formula; space group; case; lab value; functional; remark; net magnetization [μB/atom]
copper chromium disulfide; R3m; biaxially strained by +2% in the (0001) plane; -; PBE; -; 0.75
FeO; P42/mmc; on the lattice of CuO; -; r²SCAN; doubtful; 2.00
CuFeI4; Cm; -; -; r²SCAN+rVV10; -; 0.81
Al5Co2MnPtAu; Pm; -; -; TPSS; -; 0.12
BaCoSO; Cmcm; +2% biaxial strain in the (100) plane, other dimensions held; -; WC; -; 0.75
Ni6Pd; R-3; -; -; PBE; -; 0.61
Mn21C6As2; Fm-3m; -; -; PBE; -; 0.66
NbFeCoSi; F-43m; -; -; LDA; -; 0.49
YDy; P-6m2; -; -; LDA (VWN); -; 2.34
Ni3Pt3CoPd; P-4m2; -; -; revPBE; -; 0.71
stannite copper manganese tin sulfide; -; -; saturation moment per atom 0.5875 μB (in a saturating field, 1.4 K, vibrating-sample magnetometry); PBEsol; -; 0.61
VHf3CN3; Amm2; -; -; PBE+rVV10L; -; 0.12
Sr2Sn2VO6; Cmce; -; -; PBE+U; -; 0.00
AlRuMnTa; F-43m; biaxially strained by -0.5% in the (001) plane; -; r²SCAN; -; 0.25
Pd5PtMn2; P4/mmm; -; -; LDA; -; 1.08
MnCoPdNi; Pmmm; -3% biaxial strain in the (100) plane; -; LDA; -; 1.32
Pt3Pd3FeMn; P2/m; -; -; PBEsol; -; 1.08
Fe3Mo3C; Fd-3m; -; -; PBE; -; 0.08
RuNbLaKO6; F-43m; -; -; r²SCAN; doubtful; 0.10
TiMn2AuO4; Pmmm; -; -; PBEsol; -; 1.17
TiCoBi; F-43m; on the lattice of ZrCoBi; -; r²SCAN; doubtful; 0.00
cubic spinel Rh2CuO4; -; +1.5% uniaxial strain parallel to [110]; -; PBEsol; -; 0.11
GdLiSe2; R-3m; -; -; PBEsol; -; 1.75
AlAg2Co; P3m1; AFM, alternating (10-10) planes; -; PBEsol; -; 0.00
GaNiF5; Cmcm; -; -; PBE+U; -; 0.00
yttrium orthoferrite; Pm-3m; -; -; PBE+U; -; 0.98
PdFe2; P-3m1; -; -; r²SCAN; -; 2.11
PbCr; P63/mmc; -; -; LDA; not the ground state; 1.75
Au4Cr; I4/m; +1% uniaxial strain parallel to [100]; -; PBEsol; -; 0.76
NiSr2TeO6; I4/m; -; -; PBE+U; not the ground state; 0.20
Al10WTi; P312; -; -; PBE; doubtful; 0.05
dimanganese arsenide; P4/nmm; AFM, alternating (110) planes; -; r²SCAN; -; 0.42